First-principles data

When Y3Ta5C7 in R3m is calculated with PBE, the volumetric mass density is 10.41 g/cm3, the energy above the convex hull of competing phases is 45 meV/atom, the cohesive energy is 7.71 eV atom⁻¹ and the total DOS at the Fermi energy is 0.31 per eV per atom.
When Cs4Sr(O2)3 in P-6m2 is calculated with r2SCAN, the volumetric mass density is 3.84 g/cm3, the energy above the convex hull of competing phases is 274 meV/atom and the cohesive energy is 3.11 eV atom⁻¹.
When MnGaN2 in I-42d is calculated with r2SCAN, the E_form is -0.43 eV atom⁻¹.
When K2S2O7 (potassium pyrosulfate) in P1 is calculated with r2SCAN, the volume is 16.2 Å^3/atom. Experimentally, K2S2O7 (C2/c) has a volume of 14.95 Å³/atom (diffraction).
We ran r2SCAN on Li3Ga14 in R3m and found that its bulk modulus B is 53 GPa.
We ran r2SCAN+rVV10 on Li3GdF6 in P4/nmm and found that its volume is 10.3 Å^3/atom.
When Li2SrRh2 in I4/mmm is calculated with r2SCAN, the volume is 18.8 Å^3/atom.
We ran r2SCAN on KAg2ZrF8 in P-1 (remark: the magnetic order is undecided) and found that its net spin moment is 0.08 μB per atom.